Computed values

MnPt9Au2 (P4/mmm) by MACE-MPA-0 (machine-learned potential) => volume 15.8 Å³ per atom
B2Ni3Pd (Fmm2, orthorhombic), under uniaxial strain of +1% in the [100] direction by r2SCAN => volume 9.4 Å³ per atom
AlGa3NSb3 (R3m, rhombohedral) by SevenNet-l3i5 (machine-learned potential) => volume 24.4 Å³ per atom
μ-Nb7Ni6, at p = 5 GPa by PBEsol => volume 13.7 Å³ per atom
NpMn2 (Fd-3m) by r2SCAN-L (remark: doubtful) => volume 14.5 Å³ per atom
bismuth titanate (I4/mmm, tetragonal) by MACE-MPA-0+D3(BJ) (machine-learned potential) => volume 12.6 Å³ per atom [experiment: Bi4Ti3O12 (Fmmm): volume 12.97 Å³/atom (diffraction)]
Fe15Pt (Pm-3m, cubic) by MACE-MPA-0 (machine-learned potential) => volume 12.2 Å³ per atom
AsAuS4 (C2/c, monoclinic) by r2SCAN => volume 24.5 Å³ per atom
CaMgP4Pb2 (C2, monoclinic) by MACE-MPA-0 (machine-learned potential) => volume 29.0 Å³ per atom
Na2Se5 (C2/m) by r2SCAN+D3(BJ) => volume 24.4 Å³ per atom
Ruddlesden-Popper Sr2SnO4 (I4/mmm), at 6 GPa by PBEsol => volume 14.2 Å³ per atom
Ta5W3 (P4/mmm, tetragonal), under uniaxial strain of -0.8% in the [001] direction by EAM (force field) => volume 17.0 Å³ per atom
FeIr3Pd3Pt (Pmm2, orthorhombic), parallel spins by PBEsol => volume 14.0 Å³ per atom
AsLa4PTe2 (Pmm2, orthorhombic), -2% isotropic strain within the (001) plane by HSE06 => volume 30.3 Å³ per atom
Co3Ni (I4/mmm, tetragonal), under uniaxial strain of -1% in the [110] direction by r2SCAN => volume 10.6 Å³ per atom
O8PbZn7 (P3m1, trigonal) by PBEsol => volume 12.7 Å³ per atom
AgGd2Zn (P4/mmm, tetragonal) by HSE06 => volume 24.4 Å³ per atom
HfTi2B4 (Immm) by MACE-MPA-0 (machine-learned potential) => volume 10.2 Å³ per atom
RhPt3 (Pm-3m), +1.2% biaxial strain in the (001) plane by LAK => volume 15.8 Å³ per atom
Cu3Mo4O12Y (Im-3, cubic) by r2SCAN+rVV10 => volume 10.6 Å³ per atom
ordered Zn1.5Cd0.5GaNO2 (P1, triclinic), under uniaxial strain of +1.5% in the [100] direction by PBEsol => volume 12.4 Å³ per atom
Mg3V2O8 (R-3m) by PBEsol => volume 11.2 Å³ per atom
LaCuO3 (Pm-3m), at 4 GPa by HSE06 => volume 11.0 Å³ per atom [experiment: LaCuO3 (P4/mmm) at ambient pressure: volume 11.59 Å³/atom (diffraction)]
Bi3Ca7O2 (I4/mmm, tetragonal) by r2SCAN => volume 25.2 Å³ per atom
Mo3Ta3W2 (Pmmm, orthorhombic), +1% isotropic strain within the (001) plane by r2SCAN => volume 16.7 Å³ per atom
α-CF4 (C2/c), at 3 GPa by PBEsol+D3(BJ) => volume 10.2 Å³ per atom [experiment: CF4 (C2/c) at ambient pressure: volume 13.32 Å³/atom (diffraction)]
Cu3O5Sr2 (Immm, orthorhombic) by PET-MAD-S 1.6 (machine-learned potential) => volume 12.3 Å³ per atom
CuPPt5 (P4/mmm, tetragonal), under uniaxial strain of -1.2% in the [100] direction by PET-MAD-S 1.6 (machine-learned potential) => volume 14.8 Å³ per atom
AgNi (Pmma, orthorhombic) by MACE-MPA-0 (machine-learned potential) => volume 14.5 Å³ per atom
Ag2Au4Bi3 (C2/m, monoclinic) by HSE06 => volume 22.2 Å³ per atom
indium monosulfide (Fm-3m, cubic), at p = 1.5 GPa by HSE06 => volume 21.8 Å³ per atom [experiment: InS (Pnnm) at ambient pressure: volume 23.29 Å³/atom (diffraction)]
C9H3Br2NO2S (C2/c, monoclinic) by HSE06+D3(BJ) => volume 13.6 Å³ per atom